First-principles data

Compound, Space group, System, Theory, Calculated band-gap energy [eV], experiment
Ni₃AgN, Pm3̄m, "biaxial ε_∥ = +3%, (001) plane", r²SCAN+SOC, 0.00, -
ZrNbZn, I4mm, -, r²SCAN+SOC, 0.00, -
ScLiS₂, R3̄m, -, r²SCAN+D3(BJ), 2.15, -
PtPdAgSb, F4̄3m, -, HISS+SOC, 0.00, -
Zn₂Cd₂STe₃, C2, -, TASK, 2.13, -
Rh₂PtSn, P4/mmm, -, N12, 0.00, -
Ba₄Hg, I4/m, -, DFT-HSE06, 0.00, -
SnSe, P21/m, -, r²SCAN+rVV10, 0.46, SnSe (Pnma): band gap = 0.9 eV (approximate)
Si3Ge2Sn, P3m1, -0.8% uniaxial strain along [0001], DFT-r2SCAN, 0.15, -
Hf3W2, R-3m, on the lattice of Ta3W2, DFT-HSE06, 0.00, -
AcF₂I, P3̄m1, [11̄00] axis strained uniaxially by -2.4%, HISS, 5.70, -
MgZrO₃, R3̄c, -, DFT (LDA), 4.06, -
BaAu₂P₄, Fddd, "biaxial ε_∥ = -1%, (010) plane", DFT-HSE06, 0.67, -
Ti₂SSeTe₂, Pm, -, DFT-HSE06, 0.00, -
Zn3CdS4, P-43m, -, DFT-HSE06, 2.79, "Cd0.25Zn0.75S (alloy, P63mc): band gap = 3.2 eV (film, optical absorption)"
Li₂CdSnTe₄, I4̄2m, -, r²SCANh, 1.70, -
NaInS₂, R3m, -, DFT-HSE06, 2.82, NaInS2 (R-3m): band gap = 2.3 eV
Sc2AlN, P63/mmc, -, DFT-HSE06, 0.00, -
ZrSiC₂, P3m1, at 5 GPa, LDA (VWN), 0.77, -
Sr₂ZnAgP₂, P6̄m2, -, DFT-r2SCAN, 0.00, -
Sr₂STe, R3m, -, MGGAC, 2.38, -
Ruddlesden–Popper Cs₃Cd₂Cl₇, -, -, BLYP, 2.38, "Cs3Cd2Cl7 (Ruddlesden-Popper n=2, I4/mmm): optical gap = 4.7 eV (nanostructure, diffuse reflectance UV-vis)"
SnGe3S8, C2/m, -, HSE06+D3(BJ), 1.43, -
PdAgO2, Pmmm, "+2% biaxial strain in the (001) plane, other dimensions held", DFT-PBEsol, 0.00, -
LaGa₂, P6/mmm, -, DFT-HSE06, 0.00, "band gap = 0 eV (a metal, no gap)"
TiV₂Cr, P4/mmm, -, DFT-HSE06, 0.00, -
Ca₆Mg₂Cu₃Ag, I4mm, -, r²SCAN+SOC, 0.00, -
KTlAgTaSe4, I222, on the lattice of KTlInTaSe4, DFT-HSE06, 2.11, -
CaTlI3, P21/m, -, DFT-HSE06, 3.92, -
CsYO2, P63/mmc, -, DFT-HSE06, 4.14, -
SrBiS₂Cl, C2/m, -, DFT-HSE06, 2.63, -
HgZnSTe, I2₁2₁2₁, [001] axis strained uniaxially by -0.75%, DFT-HSE06, 1.21, -